NaLiSi2O5·2H2O (C2/c): theory against experiment

Density: calculated: r2SCAN 2.26 g/cm³ | expt.: 2.24 g/cm³ (silinaite)
Volume: calculated: r2SCAN 9.89 Å³/atom | expt.: 10.04 Å³/atom (diffraction)